PET-MAD-S 1.6 (machine-learned potential) predicts that Li3Ge (space group Fm-3m) (with the lattice vectors of Li3Pb) has a shear modulus (Hill average) of 11.98 GPa, a Young's modulus (Hill average) of 27.94 GPa, an elastic constant C11 of 18.72 GPa, an elastic constant C12 of 11.59 GPa, an elastic constant C44 of 25.28 GPa and a Poisson's ratio (Hill average) of 0.167.

PBE+D3(BJ) gives CuAu-ordered GaAs0.5Sb0.5 (with the lattice vectors of Ga2PSb) a shear modulus (Hill average) of 37.42 GPa, a Young's modulus (Hill average) of 96.26 GPa, an elastic constant C11 of 133.1 GPa, an elastic constant C12 of 34.80 GPa, an elastic constant C13 of 57.83 GPa and an elastic constant C33 of 108.4 GPa.

PET-OMat-S (machine-learned potential) gives NiAu7 (space group Fm-3m) a shear modulus (Hill average) of 14.70 GPa, a Young's modulus (Hill average) of 42.62 GPa, an elastic constant C11 of 150.3 GPa, an elastic constant C12 of 136.9 GPa, an elastic constant C44 of 24.70 GPa and a Poisson's ratio (Hill average) of 0.450.

SevenNet-0 (machine-learned potential) gives Ag3Zn3InSn (space group Pm) a shear modulus (Hill average) of 9.17 GPa, a Young's modulus (Hill average) of 26.18 GPa, a Poisson's ratio (Hill average) of 0.427, a longitudinal speed of sound in a polycrystal of 2.996 km/s, a transverse speed of sound in a polycrystal of 1.069 km/s and an elastic Debye temperature of 134.4 K.

PET-MAD-S 1.6 (machine-learned potential) gives CuAl (space group Pm-3m) (remark: doubtful: the cell is unstable against strain in DFT) a shear modulus (Hill average) of 31.01 GPa, a Young's modulus (Hill average) of 85.73 GPa, an elastic constant C11 of 131.6 GPa, an elastic constant C12 of 116.3 GPa and an elastic constant C44 of 70.87 GPa. Measurements on CuAl (body-centred orthorhombic) find a Young's modulus of 138 GPa.

vdW-DF-C09 gives In2NP (space group P-4m2) a shear modulus (Hill average) of 32.77 GPa, a Young's modulus (Hill average) of 87.07 GPa, an elastic constant C11 of 141.5 GPa, an elastic constant C12 of 46.41 GPa, an elastic constant C13 of 69.55 GPa and an elastic constant C33 of 108.7 GPa.

SevenNet-l3i5 (machine-learned potential) predicts that V2W3C2N3 (space group Pm) has a shear modulus (Hill average) of 155.3 GPa, a Young's modulus (Hill average) of 407.6 GPa, a Poisson's ratio (Hill average) of 0.312, a longitudinal speed of sound in a polycrystal of 6.865 km/s, a transverse speed of sound in a polycrystal of 3.585 km/s and an elastic Debye temperature of 556.3 K.

MACE-MPA-0 (machine-learned potential) gives cubic perovskite strontium titanate a shear modulus (Hill average) of 108.3 GPa, a Young's modulus (Hill average) of 269.0 GPa, an elastic constant C11 of 313.9 GPa, an elastic constant C12 of 103.9 GPa, an elastic constant C44 of 110.5 GPa and a Poisson's ratio (Hill average) of 0.242. Measurements on SrTiO3 (Pm-3m) find a shear modulus of 115 GPa, a Young's modulus of 267 GPa, a C11 of 315.6 GPa (cubic, single crystal, 298 K), a C12 of 104 GPa (cubic perovskite, resonant ultrasound spectroscopy), a C44 of 124 GPa (cubic perovskite, 298 K) and a Poisson's ratio of 0.232 (bulk).

PET-OMat-S (machine-learned potential) gives ordered IrGe0.5Si0.5 (space group P21/m) a shear modulus (Hill average) of 75.36 GPa, a Young's modulus (Hill average) of 199.6 GPa, a Poisson's ratio (Hill average) of 0.325, a longitudinal speed of sound in a polycrystal of 4.697 km/s, a transverse speed of sound in a polycrystal of 2.394 km/s and an elastic Debye temperature of 321.6 K.

PET-OMAD-S+D3(BJ) (machine-learned potential) predicts that Cu2In2S3Se (space group C2) has a shear modulus (Hill average) of 21.00 GPa, a Young's modulus (Hill average) of 57.68 GPa, a Poisson's ratio (Hill average) of 0.373, a longitudinal speed of sound in a polycrystal of 4.429 km/s, a transverse speed of sound in a polycrystal of 1.992 km/s and an elastic Debye temperature of 243.0 K.

DFT-PBEsol predicts that ThPdSn (space group F-43m) has a shear modulus (Hill average) of 44.50 GPa, a Young's modulus (Hill average) of 117.5 GPa, an elastic constant C11 of 186.8 GPa, an elastic constant C12 of 70.47 GPa and an elastic constant C44 of 37.18 GPa.

r2SCAN+rVV10 gives ordered In0.75Ga0.25P (space group P-43m) (with the lattice vectors of In3GaAs4) a shear modulus (Hill average) of 36.19 GPa, a Young's modulus (Hill average) of 85.89 GPa, an elastic constant C11 of 81.24 GPa, an elastic constant C12 of 27.93 GPa and an elastic constant C44 of 44.41 GPa.